YAl2 (Fd-3m): theory against experiment

Formation energy. Calculations give -0.529 eV/atom with vdW-DF2, -0.551 eV/atom with DFT-PBEsol, -0.615 eV/atom with B3LYP, -0.549 eV/atom with PET-OMat-S (machine-learned potential), -0.596 eV/atom with DFT-HSE06, -0.589 eV/atom with r2SCAN+D3, -0.588 eV/atom with r2SCAN+rVV10, -0.6 eV/atom with RPA, on the r2SCAN structure, -0.541 eV/atom with DFT-PBE, -0.57 eV/atom with DFT (LDA), -0.565 eV/atom with MS2, -0.581 eV/atom with DFT-r2SCAN, -0.547 eV/atom with PET-OMAD-S (machine-learned potential) and -0.527 eV/atom with RPBE. Experiment gives -151 kJ/mol, or -0.523 eV/atom (formation enthalpy, 298 K), -160.4 kJ/mol, or -0.5542 eV/atom (formation enthalpy, Calvet calorimetry) and -160 kJ/mol, or -0.554 eV per atom (formation enthalpy, give or take 0.026, at 298 K, by high-temperature Calvet calorimetry).

Bulk modulus. Calculations give 81.4 GPa with RPA, on the r2SCAN structure, 82.8 GPa with vdW-DF3-opt2, 69 GPa with PET-MAD, Reuss's bound at 300 K, on a structure that the potential relaxed and DFT didn't, 81.8 GPa with r2SCAN, Reuss's bound at 300 K, 85.7 GPa with DFT-r2SCAN, 83.7 GPa with vdW-DF-cx, 84.3 GPa with DFT-HSE06, 70.57 GPa with MACE-MPA-0 (machine-learned potential), 84.34 GPa with DFT-PBEsol, 87.65 GPa with DFT (LDA), 76.2 GPa with RPBE, 85.9 GPa with PBE0, 79.97 GPa with DFT-PBE and 87.6 GPa with LAK. In the lab it is 80 GPa.

Band gap. Calculations give 0.00 eV with DFT-PBEsol, 0.00 eV with SCAN, 0.00 eV with DFT (LDA), 0.00 eV with DFT-r2SCAN, 0.00 eV with PBE+SOC, 0.00 eV with rSCAN, 0.00 eV with r2SCAN-L, 0.00 eV with DFT-PBE, 0.00 eV with DFT-HSE06, 0.00 eV with r2SCAN+SOC, 0.00 eV with PBEsol+SOC, 0.00 eV with rev-vdW-DF2, 0.00 eV with PW91 and 0.00 eV with vdW-DF2. Experiment gives 0 eV (a metal, no gap).

Lattice constant a. Calculations give 7.811 Å with HSEsol, 7.86 Å with DFT-HSE06, 7.745 Å with revPBE+D3, 7.781 Å with PBE+D3, 7.732 Å with HSE06+D3, 7.839 Å with r2SCAN+rVV10, 7.736 Å with DFT (LDA), 7.83 Å with vdW-DF-cx, 7.852 Å with DFT-r2SCAN, 7.808 Å with DFT-PBEsol, 7.937 Å with RPBE, 7.813 Å with r2SCAN+D3, 7.855 Å with PBE0 and 7.874 Å with DFT-PBE. Measurements give 7.86 Å (MgCu2 type (C15)).

Melting point. Calculations give 1850 K with PET-MAD corrected by r2SCAN, by thermodynamic integration, 1842 K with DFT-r2SCAN and 1782 K with DFT-PBEsol. Experiment gives 1758 K and 1455 °C, or 1728 K (congruent).

Debye temperature. Calculations give 454.2 K with PET-OMAD-S (machine-learned potential), 471.2 K with rev-vdW-DF2, 484.9 K with DFT-PBEsol, 496.4 K with DFT (LDA), 452.6 K with MACE-MPA-0 (machine-learned potential), 478 K with PET-OMat-S (machine-learned potential), 496.3 K with DFT-r2SCAN and 472.1 K with DFT-PBE. In the lab it is 473 K (MgCu2 type, calorimetric, specific heat) and 289 K (MgCu2 type, from Bloch-Grüneisen fit to resistivity, Bloch-Grüneisen resistivity fit).

Density. Calculations give 3.988 g/cm³ with DFT-PBEsol, 3.888 g/cm³ with DFT-PBE and 3.92 g/cm³ with DFT-r2SCAN. In the lab it is 3.933 g/cm³ (X-ray density).

C11. Calculations give 172.4 GPa with DFT-PBE, 195 GPa with LAK, 194 GPa with HSEsol, 163.8 GPa with PET-OMat-S (machine-learned potential), 186 GPa with revTPSS, 189.4 GPa with DFT-r2SCAN, 196 GPa with r2SCAN+D3, 159 GPa with vdW-DF2, 187 GPa with DFT-HSE06, 193 GPa with PBE0, 182.2 GPa with DFT-PBEsol, 173.1 GPa with rev-vdW-DF2, 165 GPa with RPBE and 171 GPa with B3LYP. Experiment gives 171 GPa.